Q: What does r2SCAN+rVV10 give for MgInAlSnSb4 in P222?
A: The V/N is 32.9 Å³ per atom.

Task: estimate the r2SCAN+D4 result for tetragonal Al6Li2FrSb3Te6 in P-4m2.
Answer: V/N 31.2 Å³ per atom

Task: estimate the PBEsol result for monoclinic WTa2Ga9Ca8RbSi6O42 in C2.
Answer: V/N 12.5 Å³ per atom

When Mg2SiO4 (Imma) is measured, the volume is 9.61 Å³/atom (diffraction).
Task: estimate the HSE06 result for wadsleyite (Mg2SiO4) in Imma.
Answer: V/N 9.6 Å³ per atom